DFT results

| crystal | space group | case | theory | remark | result | measured |
|---|---|---|---|---|---|---|
| CsLiHg₄Bi₂ | P3m1, no. 156 | - | MACE-MPA-0 (machine-learned potential) | without LO-TO splitting | highest optical phonon frequency at Γ 266 1/cm | - |
| W3MoCu2Al10 | P4/mmm | +0.5% biaxial strain in the (001) plane | PBEsol+DMFT | - | calculated energy band gap 0.00 eV | - |
| K2GeF6 | P-3m1 | -1.2% biaxial strain in the (0001) plane | DFT-PBEsol | - | lattice parameter a 5.561 Å; c 4.683 Å; ρ_calc 3.506 g/cm3; average nearest-neighbor distance 2.038 Å; minimum distance from F to its nearest neighbors 1.818 Å; distance from F to its farthest first-shell neighbor 1.818 Å | unstrained K2GeF6 (P-3m1): a = 5.62, c = 4.65 Å (Debye-Scherrer X-ray powder diffraction), density 3.32 g/cm³ |
| C20H10N2 | P-1 | at 3 GPa | rVV10 | - | atomic volume 8.8 Å³ per atom | C20H10N2 (P-1) at ambient pressure: volume 10.24 Å³/atom (100 K, diffraction) |
| AsAt₃ | R-3, no. 148 | - | DFT (LDA) | - | directional harmonic mean hole mass ⟨1/mh*⟩⁻¹ 0.788 m_0 | - |
| MgGa2HfN4 | P2/m | - | DFT-r2SCAN | - | atomic volume 10.2 Å³ per atom | - |
| MoRh₂Co | Cmcm, no. 63 | - | DFT-PBEsol | - | lattice parameter a 5.324 Å; b lattice parameter 9.227 Å; c 4.221 Å; ρ_calc 11.55 g/cm3; average nearest-neighbor distance 2.590 Å | - |
| C₁₇H₂₂B₁₀ | P-1, no. 2 | - | r²SCAN+D3(BJ) | doubtful: the cell isn't fully relaxed | directional harmonic mean hole mass ⟨1/mh*⟩⁻¹ 5.496 m_0 | - |
| CoVO4 | Cmmm | - | MS2 | - | density of states within about 0.2 eV of the Fermi energy 0.278 states/eV per atom | - |
| Mg₂IrCuO₆ | R3, no. 146 | - | optPBE-vdW | - | density of states within about 0.2 eV of the Fermi energy 0.679 states/eV per atom | - |
| Cd₂Zn₂Se₃Te | C2, no. 5 | (001) plane strained biaxially by +0.5% | DFT-r2SCAN | - | directional harmonic mean hole mass ⟨1/mh*⟩⁻¹ 0.243 m_0; strain-induced change in total energy 0.235 meV atom⁻¹; direction-averaged in-plane stress σip (positive for tension) 0.368 GPa | - |
| BaFeSeO₆ | P312, no. 149 | - | DFT-r2SCAN | doubtful: two programs disagree under PBEsol | ΔEf -1.63 eV per atom | - |
| Lu₂SbO₂ | I4/mmm, no. 139 | - | HSEsol | - | calculated energy band gap 0.00 eV | - |
| Pt₃AgZn₂ | P4/mmm, no. 123 | - | GAM | - | atomic volume 15.6 Å³ per atom | - |
| NbV₇B₈ | C2, no. 5 | - | DFT-HSE06 | - | density of states within about 0.4 eV of the Fermi energy 0.264 states/eV per atom | - |
| SrAl6 | P4/mmm | - | DFT-r2SCAN | - | ρ_calc 2.684 g/cm3; average nearest-neighbor distance 2.692 Å; lattice parameter a 4.346 Å; c 8.174 Å; average Al-site bond length (first coordination sphere) 2.623 Å | - |
| SnGeSSe | Pm, no. 6 | [100], [001] shear strain component = +2.25% | GLLB-SC | - | average electron effective mass 0.31 m_0 | - |
| CrPd2Ag6 | C2/m | - | DFT-PBEsol | - | average nearest-neighbor distance at the 12-coordinate Ag site 2.827 Å | - |
| Ta₂V₂CrRh | Cm, no. 8 | - | mBEEF | doubtful: it includes the strain energy of another functional's geometry | ΔEf -0.16 eV per atom | - |
| Nb₂O₅ | C2/m, no. 12 | - | DFT (LDA) | - | calculated direct gap Eg,dir 2.790 eV | Nb2O5 (orthorhombic T-phase, Pbam): band gap 3.42 eV (powder, UV-vis spectroscopy) |
| La₂Y₂PtCu₃ | Cm, no. 8 | - | BEEF-vdW | doubtful: it includes the strain energy of another functional's geometry | total energy with respect to the Pmm2 configuration with 75% unlike-atom pairs -2.643 meV atom⁻¹ | - |
| NiRh2S4 | Fd-3m | - | MS-PBEl | - | density of states within about 0.4 eV of the Fermi energy 0.623 states/eV per atom | - |
| CIF₃ | Cmc2₁, no. 36 | (010) plane strained biaxially by -0.75% | SevenNet-0+D3(BJ) (machine-learned potential) | - | atomic volume 19.6 Å³ per atom | - |
| AgCdAlTe₃ | Cm, no. 8 | (001) plane strained biaxially by +1.6% | GW (G0W0 from HSE06) | - | calculated energy band gap 1.58 eV | - |